DFT results

Mo2VSnS8 (P3m1), Bi substitutional on Mo (site 1 of 2), on 1 of 6 sublattice sites / r2SCAN+rVV10 / average DOS within approximately ±0.4 eV of the Fermi level: 0.209 states/eV per atom / spin polarization P close to the Fermi level: 9.27 % / maximum site-projected spin moment: 1.132 Bohr magnetons
AcScO3 (Imma), Zr substitutional on Ac, on 1 of 8 sublattice sites / hybrid DFT (HSE06) (remark: doubtful: differences from other cells or methods may come from unequal k-meshes, smearings or other settings) / maximum site-projected spin moment: 0.488 Bohr magnetons
Ca2PtSi (R3m) / DFT (r2SCAN) / average DOS within approximately ±0.4 eV of the Fermi level: 0.616 states/eV per atom
In6P5As (Pmm2), neutral missing In atom (site 2 of 4), 24-atom cell, μ_i = μ_i(pure element) / PET-OMat-S (machine-learned potential) / defect formation enthalpy ΔH_f: 4.05 eV
Zr2PdZn2 (P4/mbm), neutral Zn antisite on the Pd site, simulation box of 30 atoms / hybrid DFT (HSE06) / average DOS within approximately ±0.4 eV of the Fermi level: 0.537 states/eV per atom
Ca2BiTaO6 (R-3), Sn substitutional on Bi, on 1 of 4 sublattice sites / hybrid DFT (HSE06) / calculated width of the largest electronic gap close to E_F: 1.525 eV / calculated occupied-unoccupied gap: 0.000 eV
ScZrPd4Ga2 (P-6m2), neutral native Zr interstitial, 32-atom cell, μ_i = μ_i(pure element) / MS1 (remark: doubtful: it includes the strain energy of another functional's geometry) / defect formation enthalpy ΔH_f: 0.40 eV
MgLa2 (Cmcm), (001) face, film 5.7 angstroms in thickness / hybrid DFT (HSE06) (remark: doubtful: it includes the strain energy of another functional's geometry) / surface energy: 0.73 J m-2
BaHf4S8 (R-3m), Cl substituting for S (site 2 of 2), 1 in 16 / DFT-PBEsol / average DOS within approximately ±0.4 eV of the Fermi level: 0.336 states/eV per atom
MgZr3Rh4 (R-3m), neutral Mg antisite on the Rh site (14-fold site), simulation box of 32 atoms / r2SCAN+SOC / average DOS within approximately ±0.4 eV of the Fermi level: 0.681 states/eV per atom
Sc2PdSi2, film with its surfaces parallel to the (100) planes, thickness ≈ 13 Å, indices referred to the ordered cell, Mg substituted for the outermost Sc / hybrid DFT (HSE06) / average DOS within approximately ±0.2 eV of the Fermi level: 0.398 states/eV per atom
InGaSe2 (R3m), Cd substitutional on Ga (site 1 of 2), on 1 of 8 sublattice sites / HSE06+D3(BJ) / calculated width of the largest electronic gap close to E_F: 0.975 eV / calculated occupied-unoccupied gap: 0.000 eV
Sr3TiO5 (I4/mcm), Na substitutional on Sr (10-fold site), on 1 of 12 sublattice sites / hybrid DFT (HSE06) / calculated width of the largest electronic gap close to E_F: 4.663 eV / calculated occupied-unoccupied gap: 0.000 eV / total magnetic moment per cell: 1 Bohr magnetons / maximum site-projected spin moment: 0.260 Bohr magnetons
orthorhombic Cu2GeSe3 (Imm2), Si substituting for Se (next to 2 Cu and 2 Ge), 1 in 15 / r2SCAN+rVV10 / average DOS within approximately ±0.4 eV of the Fermi level: 0.255 states/eV per atom
BaSe2Mo2O11 (Cmc2_1) / DFT (r2SCAN) / a-axis lattice constant: 15.89 angstrom / b-axis length: 7.976 angstrom / unit cell dimension c: 7.834 angstrom; vs observed: a = 15.883, b = 7.887, c = 7.78 Å (single crystal, single-crystal diffraction, on the paper's own axes)
TiSnSe4 (P-3m1) / r2SCANh+SOC / calculated width of the largest electronic gap close to E_F: 0.467 eV / calculated occupied-unoccupied gap: 0.467 eV
Ba5SrZn6Ga2 (P1), intermediate pair configuration / DFT-PBEsol / average DOS within approximately ±0.4 eV of the Fermi level: 0.809 states/eV per atom / pair interaction energy E_int (negative values indicate attraction): -0.004 eV
SmTl3 (Pm-3m), (111) face, film 8.2 angstroms in thickness / DFT-PBEsol / work function Φ: 3.43 eV
Hf6CuZn5 (C2/m), neutral missing Zn atom (site 3 of 3), simulation box of 24 atoms / DFT (r2SCAN) / average DOS within approximately ±0.4 eV of the Fermi level: 0.770 states/eV per atom
Mg3Si2 (P4/mbm), Ge substitutional on Si, on 1 of 16 sublattice sites / DFT (r2SCAN) / substitutional energy: -0.25 eV
FeCoNiGa (I-4m2), Au substitutional on Co, on 1 of 8 sublattice sites / AM05 (remark: doubtful: it includes the strain energy of another functional's geometry) / substitutional energy: 1.01 eV
Ca3ScTi2O9 (P-3m1) / SevenNet-0 (machine-learned potential) / ΔE_f: -3.01 eV/atom
Cs2TlCl5 (I4mm), (100) face, film 15.4 angstroms in thickness / DFT-PBEsol / VBM depth below vacuum: 7.21 eV
L12 TaIr3 (Pm-3m), Ag substitutional on Ir, on 1 of 24 sublattice sites / MS-PBEl (remark: doubtful: it includes the strain energy of another functional's geometry) / substitutional energy: 2.19 eV